Simulation summary

trigonal Rb2GeF6 by DFT-r2SCAN => calculated minimum direct energy gap 7.25 eV
scheelite-type ZrGeO4 by DFT-HSE06 => calculated E_g 5.78 eV
L10 TiGa (space group P4/mmm) by DFT-r2SCAN => net magnetic moment μ 0.00 μ_B/atom
cerium cobalt silicide (CeCoSi2) (space group Cmcm) by DFT-PBE => net magnetic moment μ 0.00 μ_B/atom
lithium titanium fluoride (Li2TiF6) (space group P42/mnm) by DFT-HSE06 => calculated minimum direct energy gap 6.79 eV
löllingite (FeAs2) by Boltzmann equation in PBEsol => isotropic average of κ_ph at room temperature from the Peierls-Boltzmann equation at the PBEsol level 38.22 W/m·K
calcium bismuth bromide (Ca2BiBr) (space group R-3m) by r²SCAN+rVV10 => ΔH_f -1.48 eV/atom
L12 HfAl3 by PBEsol, at 300 K with vibrations => finite-temperature volume V at room temperature (DFT-PBEsol, vibrations included) 16.87 Å³/atom
yttrium silver selenide (YAgSe2) (space group R3m) by DFT-r2SCAN => net magnetic moment μ 0.00 μ_B/atom
inverse perovskite Ce3SnN by DFT-r2SCAN (remark: the magnetic order is undecided) => maximum local moment m_max 0.84 μB, saturation magnetization 0.00 T, abs((N_↑ − N_↓)/(N_↑ + N_↓)) at E_F 0.0 %, ferromagnetic stabilization energy relative to the lowest competing magnetic order -3 meV per magnetic atom
K4BeBi2 (space group R-3m) by DD-RSH-CAM with spin-orbit coupling => calculated lowest direct band-to-band transition energy minus band gap in DD-RSH-CAM 0.00 eV
thulium platinum silicide (TmPt2Si2) (space group I4/mmm) by DFT-r2SCAN => charge-current spin polarization P_j (majority spin positive) 0.0 %, ħω_p (minimum over directions) 4.84 eV, largest principal plasma frequency 5.90 eV, ρλ product 11.1 10⁻¹⁶ Ω m², product of bulk resistivity and mean free path along the most favourable axis 9.1 10⁻¹⁶ Ω m², (ρλ)_max (worst axis) 12.5 10⁻¹⁶ Ω m²
Pt5TlSi (space group P4/mmm) by DFT-r2SCAN => root-mean-square band velocity at E_F 5.39 10⁵ m/s
Sr2SbBr (space group R-3m) by r²SCAN+rVV10 => net magnetic moment μ 0.00 μ_B/atom
chromium rhodium nitride (Cr3RhN) (space group Pm-3m) by DFT-r2SCAN => net magnetic moment μ 0.00 μ_B/atom
cesium tin fluoride (Cs2SnF6) (space group P-3m1) by DFT-HSE06 => calculated E_g 8.11 eV
sodium gallium oxide (NaGaO2) (space group R-3m) by a calculation of effective masses (r²SCAN on HSE06's structure, without spin-orbit coupling) => minimum eigenvalue of the hole effective-mass tensor 1.08 m₀, hole effective mass in the heaviest direction 32.5 m₀, energy separation to the next band at the valence band maximum 0.49 eV, closest approach in energy of the next band to the lowest conduction band in the vicinity of the CBM 3.78 eV, smallest energy separation to the next band among states near the valence band maximum 0.08 eV
potassium cobalt fluoride (K3CoF6) (space group Fm-3m) by DFT-r2SCAN => volume 15.7 Å³/atom
potassium copper tantalum selenide (K2CuTaSe4) (space group Fddd) by an optimally tuned hybrid (PBE-based, with a spin-orbit correction) => calculated difference between the minimum direct gap and the fundamental gap with the optimally tuned hybrid functional 0.10 eV
tantalum iron germanide (Ta4FeGe) (space group P4/mcc) by DFT-r2SCAN => ΔH_f -0.20 eV/atom
potassium lithium telluride (KLiTe) (space group P63/mmc) by r²SCAN+rVV10 => volume 30.5 Å³/atom [measured: KLiTe (P4/nmm): volume 30.12 Å³/atom (diffraction)]
double perovskite Ba2YSbO6 by DFT-r2SCAN (remark: without LO-TO splitting) => ω_max(Γ) 760 cm^-1
δ′-LiAl3 (space group Pm-3m) by DFT-r2SCAN => volume 16.0 Å³/atom
barium aluminum niobium oxide (Ba2AlNbO6) (space group Fm-3m) by DFT-r2SCAN => volume 12.7 Å³/atom